According to HSEsol, wurtz-stannite GaCd2AgS4 has a mean atomic volume of 23 Å³/atom. Experiment gives it a volume of 23.30 Å³/atom (293 K, diffraction). According to r²SCAN, FeNiSr3O7 [I4mm, #107] (remark: the magnetic order is undecided) has a largest atomic magnetic moment of 2.86 Bohr magnetons, a μ_0M_s of 0.32 T, an absolute value of the spin polarization at EF of 75 % and an energy by which FM order is favored over the best competing order of 1 meV per magnetic atom. According to r2SCAN+rVV10, Rb3HSe2O8 [C2/c] has a magnetization M of 0.0 μB/atom. According to r²SCAN, VBa2O3F3 [Cm, #8] has a mean atomic volume of 15 Å³/atom. At the the learned potential PET-OMATPES, at its own relaxed structure and not DFT's level, CsV3Sn4Sb [P6/mmm] shows a MLFF-relaxed volume of 28.25 Å³/atom, a formation energy (MLIP relaxation, no DFT) of -0.165 eV/atom and a ΔE_hull from MLFF-only structural relaxation of 66 meV atom⁻¹. At the r²SCAN level, CoFeAs [P4/nmm, #129] shows a largest atomic magnetic moment of 3.14 Bohr magnetons, a μ_0M_s of 1.32 T, an absolute value of the spin polarization at EF of 15 % and an energy by which FM order is favored over the best competing order of 19 meV per magnetic atom. At the PBEsol level, silver iodate [P2_12_12_1, #19] shows a magnetization M of 0.0 μB/atom. According to PBEsol+DMFT at 600 K, TaCrSr2O6 [Fm-3m, #225] (double counting: following, kelvin: 600) has a DMFT magnetic-ion character of the band-edge states (lesser of the two edge values, 0 if there is no gap or a broad band defines it) of 66 % and a DMFT average long-lived local moment per Cr atom of 2.9 Bohr magnetons. According to r²SCAN, praseodymium sesquioxide [P6_3/mmc, #194] has a mass density of 6.70 g/cc. Experiment gives Pr2O3 (hexagonal, P-3m1) a density of 7.07 g/cm³. According to r²SCAN, FeNiCa2O4 [I4/mmm, #139] has a largest atomic magnetic moment of 2.86 Bohr magnetons, a μ_0M_s of 0.55 T and an energy by which FM order is favored over the best competing order of 19 meV per magnetic atom. According to a learned potential, which relaxed it where DFT didn't, sodium manganese trifluoride [Fddd, #70] has a MLFF-relaxed volume of 13.93 Å³/atom, a formation energy (MLIP relaxation, no DFT) of -2.962 eV/atom and a ΔE_hull from MLFF-only structural relaxation of 38 meV atom⁻¹. At the PBE level, TiCs2S3 [Cmcm, #63] shows a mean atomic volume of 32 Å³/atom.